Computed values

| formula | space group | system | functional | remark | result | observed |
|---|---|---|---|---|---|---|
| NaTiS2 | P-3m1 | - | RPA@r2SCAN | - | E_form -1.62 eV/atom | - |
| SrZrSe3 | Pnma | +1% uniaxial strain along [001] | MACE-MPA-0 (machine-learned potential) | - | average volume per atom 26.7 Å³ per atom | - |
| C16H30Si2 | P-1, no. 2 | P = 1 GPa | rVV10 | doubtful: two programs disagree under rVV10 | m_h* (harmonic average over directions) 2.750 mₑ | - |
| Ta2WVS8 | Imm2, no. 44 | P = 1.5 GPa | rev-vdW-DF2 | - | average volume per atom 18.0 Å³ per atom | - |
| Cd2Be4Se3Te3 | P3m1, no. 156 | - | r²SCAN | - | calculated band-gap energy 0.92 eV | - |
| Sc2SiS | R-3m, no. 166 | - | HSE06 | doubtful: it includes the strain energy of another functional's geometry | E_form -1.39 eV/atom | - |
| Tl2NaSbO4 | I-4 | - | HSE06 | - | average volume per atom 20.3 Å³ per atom | - |
| face-centered cubic wolfram | - | - | PET-OMat-S (machine-learned potential) | - | average volume per atom 16.5 Å³ per atom | W (Im-3m): volume = 15.85 Å³/atom (298 K, diffraction) |
| C2H6Zn | P21/c | at 4 GPa | HSE06+D3 | - | distance from Zn to its farthest first-shell neighbor 1.928 Å; (V − V_0)/V_0 -22.34 % | - |
| C10Br8N2 | P2_1/c, no. 14 | P = 3 GPa | r2SCAN+D3(BJ) | - | distance from N to its farthest first-shell neighbor 1.174 Å; (V − V_0)/V_0 -15.26 % | - |
| K2Mg2SbBi | P21/m | - | MACE-MPA-0 (machine-learned potential) | - | energy relative to the P4mm ordering 1.648 meV atom⁻¹ | - |
| CaInF6 | Fm-3m, no. 225 | under biaxial strain of +3% in the (001) plane, other dimensions fixed | r²SCAN | - | nearest-neighbor distance averaged over all atoms 2.114 Å; minimum distance from Ca to its nearest neighbors 2.250 Å; distance from Ca to its farthest first-shell neighbor 2.339 Å | - |
| Rb2TlPO4 | Imm2, no. 44 | - | PBEsol | - | median energy of optical excitations 9.025 eV | - |
| zirconium monosulfide (ZrS) | P4/nmm, no. 129 | biaxially strained by -1.5% in the (110) plane | GFN1-xTB (tight binding) | - | density of states within about 0.2 eV of the Fermi energy 3.651 states/eV per atom; Fermi velocity averaged over the Fermi surface 0.829 10⁵ m/s; mean in-plane normal stress in the tension-positive convention -2.001 GPa | - |
| FeCoNi3 | R3m, no. 160 | P = 4 GPa | PBEsol | - | density of states within about 0.2 eV of the Fermi energy 1.033 states/eV per atom; spin polarisation near the Fermi level -62.22 %; largest atomic spin magnetic moment 2.366 μ_B | - |
| NbSn2S5Se | P3m1, no. 156 | under uniaxial strain of -2.25% in the [11-20] direction | rev-vdW-DF2 | - | density of states within about 0.2 eV of the Fermi energy 0.269 states/eV per atom; E_strain 4.492 meV atom⁻¹; applied uniaxial stress (σ > 0 for tension) -2.888 GPa | - |
| Ga4AsBi3 | P-43m, no. 215 | - | WC | - | density of states within about 0.2 eV of the Fermi energy 0.091 states/eV per atom | - |
| Ti3TaTl2C2 | P3m1, no. 156 | - | PBEsol | without LO-TO splitting | maximum zone-center phonon frequency (no LO-TO splitting) 662 cm^-1 | - |
| RbLiHgSe2 | I-4m2 | - | SevenNet-0 (machine-learned potential) | without LO-TO splitting | maximum zone-center phonon frequency (no LO-TO splitting) 245 cm^-1 | - |
| NaAlSiO4 | I-4, no. 82 | I-4 chemical order, 100% hetero-pairs | r²SCAN | - | calculated band-gap energy 5.68 eV | - |
| InSbTe4 | P-1, no. 2 | - | SevenNet-l3i5 (machine-learned potential) | - | lowest zone-center optical phonon frequency (negative if imaginary) 11.26 cm^-1 | - |
| CuZnO2 | P3m1, no. 156 | - | PBEsol | - | average volume per atom 11.5 Å³ per atom | - |
| In7GaP5Sb3 | R3m, no. 160 | biaxially strained by +0.75% in the (0001) plane | r²SCAN | - | calculated band-gap energy 0.00 eV | - |
| CuAg3Cd2Ge2S4Se4 | C2, no. 5 | - | HSE06 | - | unit cell dimension a 8.221 Å; cell length b 11.62 Å; c 8.056 Å; density 5.184 g/cm³; nearest-neighbor distance averaged over all atoms 2.379 Å; ∠(a, c) of the conventional cell 90.29 degrees | - |